Calculated properties

CN$_{2}$Ta$_{2}$W (No. 38), +3% uniaxial strain along [010] | PBE | cell length a: 2.893 angstrom | b lattice parameter: 9.462 angstrom | cell parameter along the c axis: 5.123 angstrom | density ρ: 13.87 g/cm3 | nearest-neighbor distance averaged over all atoms: 2.076 angstrom | min. Ta–1NN distance: 2.177 angstrom
In4TeSe2S (Fmm2), -3% biaxial strain in the (001) plane | LDA | cell length a: 6.467 angstrom | b lattice parameter: 10.86 angstrom | cell parameter along the c axis: 11.44 angstrom | density ρ: 6.423 g/cm3 | nearest-neighbor distance averaged over all atoms: 2.731 angstrom | min. Te–1NN distance: 2.784 angstrom
2H-tin disulfide, +0.5% uniaxial strain along [1-100] | PBE+D3(BJ) | cell length a: 3.680 angstrom | cell parameter along the c axis: 5.789 angstrom | density ρ: 4.485 g/cm3 | nearest-neighbor distance averaged over all atoms: 2.582 angstrom | min. Sn–1NN distance: 2.582 angstrom | maximum first-shell Sn–neighbour separation r$_{max}$: 2.589 angstrom; vs lab value: unstrained SnS2 (berndtite C6, P-3m1): a = 3.639, c = 5.868 Å; unstrained SnS2 (berndtite, P-3m1): density = 4.5 g/cm³ (synthetic)
N$_{6}$Sc$_{5}$Y (No. 12), +2% uniaxial strain along [100] | PBEsol | cell length a: 14.27 angstrom | b lattice parameter: 3.196 angstrom | cell parameter along the c axis: 6.406 angstrom | density ρ: 4.651 g/cm3 | nearest-neighbor distance averaged over all atoms: 2.230 angstrom | min. Y–1NN distance: 2.321 angstrom
As$_{2}$S$_{3}$Y$_{4}$ (No. 187) | r2SCAN | cell length a: 8.261 angstrom | cell parameter along the c axis: 3.898 angstrom | density ρ: 4.337 g/cm3 | nearest-neighbor distance averaged over all atoms: 2.749 angstrom
InN$_{3}$Sc$_{2}$ (No. 139) | PBEsol | cell length a: 3.202 angstrom | cell parameter along the c axis: 13.69 angstrom | density ρ: 5.842 g/cm3 | nearest-neighbor distance averaged over all atoms: 2.217 angstrom
Zr2TiC (P63/mmc), -1.6% biaxial strain in the (0001) plane | PBEsol | cell length a: 3.167 angstrom | cell parameter along the c axis: 15.23 angstrom | density ρ: 6.084 g/cm3 | nearest-neighbor distance averaged over all atoms: 2.465 angstrom | min. Zr–1NN distance: 2.260 angstrom | maximum first-shell Zr–neighbour separation r$_{max}$: 2.260 angstrom
CsCdF2I (Pmmm), -1% (001) biaxial strain | PBE | cell length a: 4.052 angstrom | b lattice parameter: 4.388 angstrom | cell parameter along the c axis: 15.43 angstrom | density ρ: 4.967 g/cm3 | nearest-neighbor distance averaged over all atoms: 2.650 angstrom | min. F–1NN distance: 2.259 angstrom
WMo (Ama2) | r2SCAN | cell length a: 5.061 angstrom | b lattice parameter: 7.127 angstrom | cell parameter along the c axis: 7.129 angstrom | density ρ: 14.45 g/cm3 | nearest-neighbor distance averaged over all atoms: 2.596 angstrom | min. W–1NN distance: 2.519 angstrom
Sc3InN4 (C2/m), -0.5% biaxial strain in the (001) plane | PBE | cell length a: 10.61 angstrom | b lattice parameter: 3.218 angstrom | cell parameter along the c axis: 5.598 angstrom | density ρ: 5.387 g/cm3 | nearest-neighbor distance averaged over all atoms: 2.236 angstrom | min. N–1NN distance: 2.217 angstrom
NbO$_{4}$Ru (No. 65), at 10 GPa | PBE | cell length a: 6.469 angstrom | b lattice parameter: 6.559 angstrom | cell parameter along the c axis: 3.098 angstrom | density ρ: 6.518 g/cm3 | nearest-neighbor distance averaged over all atoms: 1.989 angstrom | min. O–1NN distance: 1.979 angstrom
K2TlV3F12 (R-3m) | PBE+U | cell length a: 7.639 angstrom | cell parameter along the c axis: 18.45 angstrom
hexagonal AlPdY (No. 189), -3% biaxial strain in the (11-20) plane | PBE | cell length a: 7.079 angstrom | cell parameter along the c axis: 3.938 angstrom | density ρ: 6.279 g/cm3 | nearest-neighbor distance averaged over all atoms: 2.737 angstrom | min. Y–1NN distance: 2.882 angstrom | maximum first-shell Y–neighbour separation r$_{max}$: 3.297 angstrom; vs lab value: unstrained AlPdY (P-62m): a = 7.22, c = 3.943 Å (300 K, X-ray powder diffraction)
magnesium orthosilicate (No. 164) | PBEsol | cell length a: 5.947 angstrom | cell parameter along the c axis: 4.791 angstrom | density ρ: 3.184 g/cm3 | nearest-neighbor distance averaged over all atoms: 1.774 angstrom | min. Si–1NN distance: 1.623 angstrom | maximum first-shell Si–neighbour separation r$_{max}$: 1.663 angstrom; vs lab value: Mg2SiO4 (olivine, Pnma): density = 3.2136 g/cm³ (298 K, X-ray diffraction)
Nb$_{2}$S$_{7}$Sr$_{3}$ (No. 12), at 1.5 GPa | PBEsol | cell length a: 6.701 angstrom | b lattice parameter: 6.698 angstrom | cell parameter along the c axis: 12.51 angstrom | density ρ: 4.133 g/cm3 | nearest-neighbor distance averaged over all atoms: 2.545 angstrom | min. S–1NN distance: 2.368 angstrom
rock-salt scandium nitride (No. 225) | PBEsol | cell length a: 4.466 angstrom | density ρ: 4.398 g/cm3 | nearest-neighbor distance averaged over all atoms: 2.233 angstrom | min. Sc–1NN distance: 2.233 angstrom | maximum first-shell Sc–neighbour separation r$_{max}$: 2.233 angstrom; vs lab value: a = 4.502 Å (rocksalt), density = 4.21 g/cm³ (B1)
TaNb3N4 (R-3m), at 5 GPa | r2SCAN | cell length a: 3.106 angstrom | cell parameter along the c axis: 30.33 angstrom | density ρ: 10.14 g/cm3 | nearest-neighbor distance averaged over all atoms: 2.183 angstrom | min. N–1NN distance: 2.165 angstrom | maximum first-shell N–neighbour separation r$_{max}$: 2.224 angstrom
Sn2PtS2Se4, sheet | PBEsol | cell length a: 3.717 angstrom | b lattice parameter: 19.16 angstrom | nearest-neighbor distance averaged over all atoms: 2.525 angstrom | z$_{max}$ − z$_{min}$ of the atomic positions: 3.207 angstrom | min. Sn–1NN distance: 2.556 angstrom | maximum first-shell Sn–neighbour separation r$_{max}$: 2.701 angstrom
BCo$_{2}$Fe$_{2}$Sm (No. 35) | PBE | cell length a: 5.089 angstrom | b lattice parameter: 8.896 angstrom | cell parameter along the c axis: 6.855 angstrom
Co$_{2}$Fe$_{3}$Ni (No. 10), +2% biaxial strain in the (100) plane | PBE | cell length a: 6.172 angstrom | b lattice parameter: 2.885 angstrom | cell parameter along the c axis: 8.224 angstrom | density ρ: 8.100 g/cm3 | nearest-neighbor distance averaged over all atoms: 2.448 angstrom | min. Co–1NN distance: 2.430 angstrom
PtSn4 (Ccce) | PBE | cell length a: 6.538 angstrom | b lattice parameter: 11.59 angstrom | cell parameter along the c axis: 6.532 angstrom | density ρ: 8.994 g/cm3 | nearest-neighbor distance averaged over all atoms: 2.832 angstrom; vs lab value: a = 6.419 Å (298 K, Bond X-ray diffractometry, on the paper's own axes)
alpha-tantalum hemicarbide (No. 164), -2% biaxial strain in the (0001) plane | PBEsol | cell length a: 3.036 angstrom | cell parameter along the c axis: 4.983 angstrom | density ρ: 15.61 g/cm3 | nearest-neighbor distance averaged over all atoms: 2.163 angstrom | min. Ta–1NN distance: 2.163 angstrom | maximum first-shell Ta–neighbour separation r$_{max}$: 2.163 angstrom; vs lab value: unstrained Ta2C (P-3m1): density = 15.1 g/cm³ (298 K); unstrained Ta2C (α, hexagonal, P-3m1): a = 3.091 Å
CoMnP (No. 189), +1.2% biaxial strain in the (0001) plane | PBE | cell length a: 5.915 angstrom | cell parameter along the c axis: 3.404 angstrom | density ρ: 6.996 g/cm3 | nearest-neighbor distance averaged over all atoms: 2.295 angstrom | min. Mn–1NN distance: 2.401 angstrom | maximum first-shell Mn–neighbour separation r$_{max}$: 2.705 angstrom
lithium bismuthate (No. 167), at 2.5 GPa | r2SCAN | cell length a: 5.339 angstrom | cell parameter along the c axis: 14.13 angstrom | density ρ: 7.537 g/cm3 | nearest-neighbor distance averaged over all atoms: 1.926 angstrom | min. Li–1NN distance: 1.885 angstrom | maximum first-shell Li–neighbour separation r$_{max}$: 1.885 angstrom
Ba2ZrTiO6 (P4/mmm) | PBE | cell length a: 5.823 angstrom | cell parameter along the c axis: 4.155 angstrom | density ρ: 6.009 g/cm3 | nearest-neighbor distance averaged over all atoms: 2.203 angstrom | min. Ba–1NN distance: 2.911 angstrom | maximum first-shell Ba–neighbour separation r$_{max}$: 2.925 angstrom
In2GaSb3 (Imm2) | r2SCAN | cell length a: 4.530 angstrom | b lattice parameter: 13.60 angstrom | cell parameter along the c axis: 6.427 angstrom | density ρ: 5.573 g/cm3 | nearest-neighbor distance averaged over all atoms: 2.720 angstrom
Pb3S2Se (P-3m1), -3% biaxial strain in the (0001) plane | PBEsol | cell length a: 4.092 angstrom | cell parameter along the c axis: 21.36 angstrom | density ρ: 8.200 g/cm3 | nearest-neighbor distance averaged over all atoms: 2.951 angstrom | min. S–1NN distance: 2.930 angstrom | maximum first-shell S–neighbour separation r$_{max}$: 2.933 angstrom
HfPtS$_{4}$ (No. 10) | PBE+D3(BJ) | cell length a: 5.622 angstrom | b lattice parameter: 3.596 angstrom | cell parameter along the c axis: 5.883 angstrom | density ρ: 7.011 g/cm3 | nearest-neighbor distance averaged over all atoms: 2.446 angstrom | conventional unit cell angle β: 92.23 degrees
W2Rh3Co3 (Amm2) | PBEsol | cell length a: 4.210 angstrom | b lattice parameter: 5.294 angstrom | cell parameter along the c axis: 9.086 angstrom | density ρ: 13.99 g/cm3 | nearest-neighbor distance averaged over all atoms: 2.553 angstrom | min. Co–1NN distance: 2.523 angstrom
ordered Sc$_{0.5}$In$_{0.5}$N (No. 166) | PBE | cell length a: 3.283 angstrom | cell parameter along the c axis: 15.75 angstrom | density ρ: 6.366 g/cm3 | nearest-neighbor distance averaged over all atoms: 2.286 angstrom | min. Sc–1NN distance: 2.265 angstrom | maximum first-shell Sc–neighbour separation r$_{max}$: 2.265 angstrom
MgCl2, sheet | PBEsol | cell length a: 3.610 angstrom | nearest-neighbor distance averaged over all atoms: 2.497 angstrom | z$_{max}$ − z$_{min}$ of the atomic positions: 2.750 angstrom
As$_{6}$Re$_{4}$S$_{3}$ (No. 160), -1% uniaxial strain along [11-20] | PBEsol | cell length a: 6.965 angstrom | cell parameter along the c axis: 17.17 angstrom | density ρ: 8.971 g/cm3 | nearest-neighbor distance averaged over all atoms: 2.381 angstrom | min. S–1NN distance: 2.317 angstrom | maximum first-shell S–neighbour separation r$_{max}$: 2.333 angstrom